Formula, Symmetry, Case, Theory, Result, lab value
CaAl2Si2-type BaMg₂As₂, P3̄m1, "temperature: 300, bands: hse06, carriers: electrons, doping: 19", perturbation theory (r2SCAN), ε∞ (AMSET input) 7.8, -
TaPdPt₂, Pmmn, -, r2SCAN+rVV10, V/N 15.3 Å^3/atom, -
TiSeS, P3̄m1, -, r2SCAN+rVV10, V/N 20.7 Å^3/atom, -
A15 Ti₃Au, -, -, anisotropic Eliashberg theory in PBEsol, anisotropic Eliashberg Tc 0.3 K, "superconducting temperature 1 K (A15, highest reported at stoichiometric composition)"
BaHfV₂O₈, P3̄m1, -, r²SCAN, ΔHf -3.10 eV/atom, -
sodalite-type ZnO, -, -, r²SCAN, static dielectric constant κ 7.4, ZnO (P63mc): static permittivity 8.75
CdS, R3m, -, HSE06+D3, V/N 23.9 Å^3/atom, CdS (F-43m): volume 24.81 Å³/atom (diffraction)
ZnBe₄Se₅, I4̄m2, -, r²SCAN, ΔHf -0.90 eV/atom, -
LiNbO3-type MgTiO₃, R3c, -, HSE06, net spin moment 0.00 μB/atom, -
FeSi-type AuBe, -, -, r²SCAN, "planar-surface αs 34 %; localised surface plasmon Q factor (−ε1/ε2) for 633 nm light 0.77; R(633 nm) 69 %; visible light transmittance of a film 10 nm thick 30 %; variation of reflectance R with polarisation at 633 nm 0 points; Ep,mid/Ep,max of the three principal plasma energies 1", -
Zr2AlN, P63/mmc, -, GGA-PBE, crystallographic density Dx 5.62 g/cc; ΔE vs. competing phases 24 meV per atom; E_coh 6.38 eV/atom; DOS(EF) 0.39 per eV per atom, -
SrRe₂O₈, P4/nnc, "gap: own, wavelength: 589, thickness: 500", r²SCAN, calculated energy of the absorption threshold above the fundamental gap 0.15 eV; calculated Kane energy at the minimum direct band gap 0.19 eV; optical constant n at 589 nm 1.89; birefringence Δn at 589 nm 0.006, -
PbGeBrF₃, P3m1, -, r2SCAN with spin-orbit coupling, Eg (r2SCAN+SOC) 2.28 eV, -
Sc2AlSi2, P4/mbm, -, r²SCAN, "planar-surface αs 47 %; localised surface plasmon Q factor (−ε1/ε2) for 633 nm light 0.00; R(633 nm) 50 %; variation of reflectance R with polarisation at 633 nm 5 points; Ep,mid/Ep,max of the three principal plasma energies 0.97", -
BeGeN₂, Pmc2₁, -, r²SCAN, effective hole mass mh* along the direction of largest mass 1.98 mₑ; energy separation to the next band at the valence band maximum 0.11 eV; smallest vertical gap to the next band up among states near the conduction band edge 1.22 eV; closest approach in energy of the top valence band to the next lower band around the VBM 0.04 eV, -
antiperovskite Ca₃SbN, -, -, DD-RSH-CAM with spin-orbit coupling, "calculated smallest vertical gap relative to the band gap Eg, both from DD-RSH-CAM 0.00 eV", -